Calculated properties

The (10-10) facet of intermetallic NbCo2 (P6_3/mmc) (8.2 Å slab) was studied in DFT-r2SCAN, where its DOS near EF (about ±0.2 eV) equals 0.850 states/eV per atom, its spin polarization near the Fermi level equals -35.17 % and its maximum atom-resolved spin moment equals 1.949 Bohr magnetons.
Within DFT-r2SCAN, a neutral In-on-Al antisite in In3Al2N5 (R-3m) (70-atom cell, from the pure elements) is found to have a formation enthalpy of 2.9 eV.
Within DFT-HSE06, intermetallic Pt2Ga3 (C2/m) is found to have a mean atomic volume of 16 Å3/atom. In experiments on Pt2Ga3 (P-3m1), the volume is 15.95 Å³/atom (diffraction).
The neutral Zr vacancy in a sheet of zirconium titanium sulfide Zr2TiS6 (27-atom simulation cell, with respect to the elemental phases) was studied in MS2 (remark: doubtful: it includes the strain energy of another functional's geometry), where its formation enthalpy equals 6.9 eV.
Within DFT-r2SCAN, Mn substituting for Ir in Ir2ZnAl (P4/mmm) (1 in 16) (remark: doubtful: it includes the strain energy of another functional's geometry) is found to have an energy of substitution of 0.4 eV.
Within DFT-HSE06, a neutral Ag-on-Pt antisite (next to 3 Ag and 9 Pt) in intermetallic Pt3Ag (C2/m) (Ag-rich case, periodic cell with 36 atoms) (remark: doubtful: it includes the strain energy of another functional's geometry) is found to have a formation enthalpy of 0.3 eV.
Within BLYP, the (1 0 0) facet of intermetallic Mg3Rh2Zn4 (C2/m) (12.5 Å slab) is found to have a computed band gap of 0.0 eV.
Within OFR2, an Al atom occupying a Si lattice site in LaV2Si2C (P4/mmm) (substitution level 1/8) (remark: doubtful: it includes the strain energy of another functional's geometry) is found to have an energy of substitution of 0.7 eV.
The (0 1 0) facet of indium gallium arsenide InGa4As5 (Cm) (6.1 Å slab) was studied in HSE12s, where its computed band gap equals 0.9 eV. In the lab, Ga0.8In0.2As (alloy, F-43m) shows a band gap of 1.13 eV (film, 300 K, direct; epitaxial single crystal on (100) GaAs, n = 1e17-1e18 cm-3, electroreflectance).
The (11-20) facet of tin mercury sulfide SnHgS2 (P-3m1) (10.9 Å slab) was studied in AM05, where its computed band gap equals 0.0 eV.
A neutral Cu-on-Ru antisite in ruthenium copper oxide Ru2CuO6 (P4_2/mnm) (supercell size: 36 atoms) was studied in DFT-r2SCAN, where its DOS near EF (about ±0.4 eV) equals 0.572 states/eV per atom.
The (1 0 0) facet of indium gallium phosphide In2Ga3P5 (I-4m2) (5.9 Å slab) was studied in DFT-PBEsol, where its ionization potential equals 5.2 eV.
The (1 0 0) facet of YRhPO (P4/nmm) (3.9 Å slab) was studied in MS-B86bl (remark: doubtful), where its DOS near EF (about ±0.2 eV) equals 0.863 states/eV per atom.
Within r²SCAN+rVV10, the (10-10) facet of intermetallic ScCo2 (P6_3/mmc) (8.2 Å slab) is found to have a magnetic moment of 0.9 μB/atom.
The (100) surface of CaPtAl (P4/nmm) (10.5 Å film) was studied in DFT-PBEsol, where its DOS near EF (about ±0.2 eV) equals 0.594 states/eV per atom.
A N atom occupying an O lattice site (2-fold site) in lithium niobate (LiNbO3) (Pm) (substitution level 1/18) was studied in r²SCANh, where its computed largest spacing between adjacent energy levels near the Fermi level equals 1.922 eV, its computed HOMO-LUMO energy gap ΔEHL equals 1.922 eV, its net magnetic moment of the simulation cell (spin only) equals 1 Bohr magnetons and its maximum atom-resolved spin moment equals 0.562 Bohr magnetons. Experimentally, undoped LiNbO3 (trigonal, R3c) has a band gap of 4.0 eV.